DFT results

Formula; Symmetry; System; Functional; Remark; Result; lab value
triclinic AlAuIn₂O₆; No. 2; -; PBEsol; -; θ_D from elastic constants 445.7 K; -
tetragonal AsCaCs; No. 129; -; r²SCAN; -; "lowest zone-center optical phonon frequency (negative if imaginary) 46.22 cm^-1; average lattice thermal conductivity at 300 K 1.587 W/(m·K); lattice thermal conductivity κ_⊥ (normal to c) at 300 K 2.026 W/(m·K); lattice thermal conductivity in the c direction at 300 K 0.710 W/(m·K); mean phonon thermal conductivity κ_ph at 300 K, excluding phonon-isotope scattering 1.607 W/(m·K)"; -
triclinic Al₂Ga₅InO₁₂; No. 1; -; r²SCAN; doubtful: the cell isn't fully relaxed; average electron effective mass 0.28 m_0; -
monoclinic Al₂Cu₂Pt; No. 8; -; PBEsol; -; "D(E) averaged from about 0.2 eV below to about 0.2 eV above E_F 0.261 states/eV per atom; G_Hill 63.24 GPa; Young's modulus (Voigt–Reuss–Hill average) 168.1 GPa; direction-averaged ω_p 5.889 eV; ⟨ρλ⟩ (orientational average) 12.35 10⁻¹⁶ Ω m²; Poisson's ratio (Hill) 0.329"; -
orthorhombic titanium diselenide (TiSe₂); No. 60; -1.6% biaxial strain in the (001) plane; rev-vdW-DF2; -; calculated E_g 0.00 eV; unstrained TiSe2 (P-3m1): band gap 0.07 eV
CaMoN2; P63/mmc; -; PBEsol; without LO-TO splitting; top zone-centre optical mode 763 cm^-1; -
K2HgF5; P4/mmm; -; r²SCAN; -; mean atomic volume 19.3 Å³ per atom; -
rhombohedral Al₄As₂InSb₃; No. 160; on the lattice of GaAl4Sb3As2; mTASK; -; calculated minimum direct band gap 1.759 eV; -
Mo6GeSi2; P-62m; -; PET-OMat-S (machine-learned potential); -; mean atomic volume 15.0 Å³ per atom; -
Rb2ZnI3Cl; Immm; -; PBEsol; -; mean atomic volume 36.4 Å³ per atom; -
ZnSiN2; R3m; +6.75% shear strain between [1-100] and [0001]; HSE06; -; calculated E_g 2.00 eV; -
cubic CaInLiZr; No. 216; -; optB88-vdW; -; formation energy from the elements -0.04 eV per atom; -
orthorhombic Ge₂Si₄Ta₃; No. 21; -; r²SCAN; -; formation energy from the elements -0.36 eV per atom; -
orthorhombic CdMg₂S₂Se₂Zn; No. 38; -; AM05; -; average electron effective mass 0.18 m_0; -
rhombohedral ordered Ga₀.₂Al₀.₈N; No. 160; -; r²SCAN; doubtful: the differences between the cells may be largely numerical noise or rounding; lowest zone-center optical phonon frequency (negative if imaginary) 106.4 cm^-1; -
TiPtPd2; Cmcm; -; r²SCAN; -; mean atomic volume 14.9 Å³ per atom; -
rhombohedral IrMn₃Sc₂; No. 166; -; SevenNet-l3i5 (machine-learned potential); -; bulk modulus B 128 GPa; -
cubic AlO₆Sr₂V; No. 225; -; PBEsol; -; mean atomic volume 10.8 Å³ per atom; -
tetragonal Fe₂P₂Y; No. 139; -; PBEsol; -; formation energy from the elements -1.15 eV per atom; -
monoclinic BiClInLaS₄; No. 8; -; MACE-MPA-0+D3(BJ) (machine-learned potential); -; mean atomic volume 22.8 Å³ per atom; -
tetragonal Ag₅ScSr; No. 119; -; HSE06; -; calculated E_g 0.00 eV; -
TiMo5Si4; P4/mmm; -; PBEsol; -; mean atomic volume 14.1 Å³ per atom; -
TiRuIrGa; F-43m; -; PET-OMAD-S (machine-learned potential); -; mean atomic volume 13.8 Å³ per atom; -
rhombohedral P₄Te₃; No. 166; -; r²SCAN; doubtful: it relaxed to a cell whose proportions differ from the given one's by over 8%; "stiffness matrix element C33 11.98 GPa; stiffness matrix element C44 27.05 GPa; Poisson's ratio (Hill) 0.243; longitudinal sound speed in the polycrystalline material 3.067 km s⁻¹; aggregate shear-wave velocity V_S 1.788 km s⁻¹; θ_D from elastic constants 206.2 K"; -
tetragonal CaH₄NaRb; No. 107; -; GW (G0W0@HSE06); -; calculated E_g 5.96 eV; -
monoclinic PdS₃Si; No. 12; -; rVV10; -; "harmonic mean of the directional hole effective masses 1.298 m_0; G_Hill 12.40 GPa; Young's modulus (Voigt–Reuss–Hill average) 32.69 GPa; maximum phonon frequency at Γ (simulation cell) 534.1 cm^-1; Poisson's ratio (Hill) 0.318"; -
hexagonal InPd₂Sr; No. 194; -0.5% uniaxial strain along [11-20]; r²SCAN; -; mean atomic volume 23.7 Å³ per atom; -
Mg3Nb2O8; C2/m; -; PBEsol; doubtful; harmonic mean of the directional hole effective masses 2.855 m_0; -
ScAl3N4; R3m; -; r2SCAN+D3(BJ); -; "lowest zone-center optical phonon frequency (negative if imaginary) 95.26 cm^-1; orientationally averaged electronic relative permittivity ε_r,∞ 4.913; polarization-averaged long-wavelength refractive index 2.216; signed birefringence (n_ε − n_ω) -0.056"; -
hexagonal In₃Mg₃PdRh₂; No. 189; -; MS2; -; D(E) averaged from about 0.2 eV below to about 0.2 eV above E_F 0.427 states/eV per atom; -
orthorhombic B₂Cr₂In; No. 65; +4.5% uniaxial strain along [010], other dimensions held; r²SCAN; -; "average nearest-neighbor distance 2.122 Å; distance from indium to the closest atom in its first coordination shell 2.771 Å; distance from In to its farthest first-shell neighbor 2.975 Å"; -
rhombohedral C₃V₄; No. 166; -; PBEsol; -; "D(E) averaged from about 0.2 eV below to about 0.2 eV above E_F 0.460 states/eV per atom; relative total energy (Cmmm phase taken as zero) 8.88 meV/atom"; -